Task: estimate the r²SCAN result for NiBe2 [Fd-3m].
Answer: bulk modulus B_0 171 GPa

Q: What does r²SCAN give for V3Mn3BeGe2 [P-62m]?
A: The net magnetic moment μ is 0.0 μB per atom.

Task: estimate the r²SCAN result for Sc7Pb3 [I4/mmm].
Answer: formation enthalpy -0.4 eV/atom

Task: estimate the r²SCAN+rVV10 result for Fe2WBr12 [P-31m].
Answer: cell volume per atom 28 Å3/atom

Q: What does DD-r²SCANH give for Na2SiN2 [Ibam]?
A: The DD-r2SCANH minimum direct gap minus fundamental gap is 0.33 eV.

Task: estimate the r²SCAN result for MgBe(SO4)2 [C2].
Answer: cell volume per atom 14 Å3/atom

Task: estimate the r²SCAN result for Mo2SeI2 [P1] (no spin).
Answer: cell volume per atom 29 Å3/atom

Q: What does r²SCAN+rVV10 give for CsSrYBr6 [Pc]?
A: The cell volume per atom is 40 Å3/atom.

Q: What does r²SCAN give for Cs2NaGdCl6 [Fm-3m] (remark: the magnetic order is undecided)?
A: The net magnetic moment μ is 0.7 μB per atom.

Measurements on MgGeO3 (Pbca) find an optical gap of 5.68 eV (polycrystal, 295 K, diffuse reflectance).
Task: estimate the r²SCAN result for ilmenite-type magnesium metagermanate [R-3].
Answer: theoretical direct gap E_g^dir 5.00 eV

Q: What does GGA-PBE give for CsHgBi [P3121]?
A: The mass per unit volume is 5.85 g cm⁻³, the decomposition energy (negative if stable) is 41 meV/atom and the E_coh per atom is 1.40 eV/atom.

Task: estimate the HSE result for Na2MgH4 [Pbam].
Answer: theoretical bandgap energy 4.5 eV

Q: What does r²SCAN give for Ni4BeB [P4/nbm]?
A: The shear modulus G is 102 GPa and the Young's modulus is 268 GPa.

Q: What does r²SCAN give for Cs2PtAs2 [Cmcm]?
A: The theoretical bandgap energy is 1.0 eV.

Task: estimate the r²SCAN result for antifluorite Na2Se [Fm-3m].
Answer: electronic part of the relative permittivity at the r²SCAN level 3.52

Task: estimate the r²SCAN result for CrNi3B5 [Cmcm] (spin-unpolarized).
Answer: cell volume per atom 8 Å3/atom

Q: What does r²SCAN+rVV10 give for NiGeS [Pca2_1]?
A: The bulk modulus B_0 is 131 GPa.

Task: estimate the r²SCAN result for LaNiAs [P2_13].
Answer: cell volume per atom 21 Å3/atom

Q: What does r²SCAN+U give for CaMnO2 [Pmmn]?
A: The theoretical direct gap E_g^dir is 3.07 eV.

Task: estimate the r²SCAN+rVV10 result for C7H2NBr3 [P2_1/m].
Answer: net magnetic moment μ 0.0 μB per atom

Q: What does r²SCAN+rVV10 give for NbNI [P4/nmm]?
A: The cell volume per atom is 20 Å3/atom.

Q: What does GGA-PBE give for RbAuI2 [P6_222]?
A: The mass per unit volume is 2.58 g cm⁻³ and the E_coh per atom is 2.35 eV/atom.

Task: estimate the r²SCAN result for MgZn2-type ScOs2.
Answer: mass per unit volume 14.26 g cm⁻³, E_coh per atom 7.18 eV/atom and D(E_F) 0.88 per eV per atom

Task: estimate the r²SCAN result for K3Ir2O7 [I4/mmm].
Answer: net magnetic moment μ 0.0 μB per atom